| formula | symmetry | case | functional | remark | electron affinity χ [eV] | expt. |
|---|---|---|---|---|---|---|
| tetragonal O2Zr | #137 | (101) surface plane, 8.8 Å thick film | r²SCAN+D3(BJ) | - | 2.87 | O2Zr (phase not stated): electron affinity 2.5 eV |
| InGaAlN3 | P21 | (100) surface, 9.8 Å film | PBEsol+D3 | - | 4.11 | - |
| monoclinic Ge2SSe | #11 | 2D sheet, 1L nanosheet | HSE06@PBE | - | 3.13 | - |
| matlockite (ClFPb) | - | (100) surface plane, 8.1 Å thick film | PBE+SOC | - | 3.43 | - |
| trigonal AlBN2 | #156 | (11-20) surface plane, 7.1 Å thick film | PBE | - | 2.48 | - |
| GaP | - | (110) surface plane, 11.7 Å thick film | PBE | - | 4.12 | electron affinity 3.74 eV ((110) face, photoemission ionisation energy less the band gap) |
| Ga4AlPAs4 | Imm2 | (100) surface, 4.0 Å film | PBEsol | doubtful: the k-points may have missed a band edge, or a crossing of bands | 3.73 | - |
| monoclinic PbS2Sn | #11 | 2D sheet, 2-layer slab | rev-vdW-DF2 | - | 3.03 | - |
| SnGe5 | C2/m | (100) surface, 12.5 Å film, hydrogen-capped | HSEsol | doubtful: the step to a band edge, which was taken from another method's bands, may not hold here | 3.92 | - |
| rhombohedral Ga2STe | #160 | 2D sheet, 2-layer slab | PBEsol+D3 | doubtful | 5.04 | - |
| HSi3 | - | 2D sheet, fluorine replacing the outermost hydrogen | PBE0@PBE | - | 5.09 | - |
| orthorhombic As2Ga5P2Sb | #44 | (100) surface plane, 8.0 Å thick film | HSE06+D3(BJ)-ATM | - | 3.80 | - |
| trigonal C2Na2Pd | #164 | (11-20) surface plane, 4.5 Å thick film | PBE | - | 1.95 | - |
| monoclinic HfMoN2O2 | #12 | (110) surface plane, 11.2 Å thick film | WC | - | 4.50 | - |
| SnPtS4 | C2/m | sheet, 1 layer | MS2 | - | 4.77 | - |
| zinc-blende CdTe | F-43m | (110) surface, 9.2 Å film | HSE06@PBE | - | 3.53 | CdTe (F-43m): electron affinity 4.28 eV (p-type) |
| zinc-blende GaN | F-43m | (110) surface, 6.4 Å film | MS2 | - | 4.10 | GaN (wurtzite, P63mc): electron affinity 4.2 eV |
| chalcopyrite GeMgP2 | - | (110) surface plane, 6.2 Å thick film | PBEsol | - | 4.60 | - |
| In4GaAs5 | Imm2 | (100) surface, 8.6 Å film | PBEsol | - | 3.98 | - |
| 1T-SnSe2 | P-3m1 | sheet, 3 layers | PBEsol+D3(BJ) | - | 5.34 | SnSe2 (P-3m1): electron affinity 5.18 eV (n-type) |
| MoSe3TeW | - | 2D sheet | PBEsol | doubtful | 4.00 | - |
| MgCdS2 | P4/mmm | (110) surface, 15.9 Å film | PBE | - | 4.48 | - |
| monoclinic BiNa2O4Sb | #5 | (100) surface plane, 5.9 Å thick film | PBE | - | 3.26 | - |
| LaTaO4 | C2/m | (110) surface, 7.7 Å film | PBEsol | - | 1.96 | - |
| rhombohedral AlGaN2 | #160 | (11-20) surface plane, 7.8 Å thick film | HSE06 | - | 3.11 | - |
| rhombohedral AlInMgO4 | #160 | (11-20) surface plane, 4.9 Å thick film | PBE | - | 3.75 | - |
| SiO2 | I41/amd | (100) surface, 7.0 Å film | PBEsol | - | 2.82 | SiO2 (amorphous): electron affinity 0.9 eV (298 K) |
| HfSnO4 | I41/amd | (101) surface, 9.7 Å film | r²SCAN | - | 4.02 | - |
| hexagonal BiClTe | #186 | 2D sheet, 3-layer slab | RPBE+D3 | doubtful | 6.49 | - |
| LiAgTa2Te6 | C2/m | (010) surface, 3.7 Å film | PBEsol | - | 4.84 | - |
| CsCl-type IK | - | (110) surface plane, 12.3 Å thick film | PBE+SOC | - | 1.52 | IK (Fm-3m): electron affinity 1.1 eV |
| monoclinic HfSe8TiZr2 | #10 | 2D sheet, 1L nanosheet | r²SCAN+D3(BJ) | - | 5.34 | - |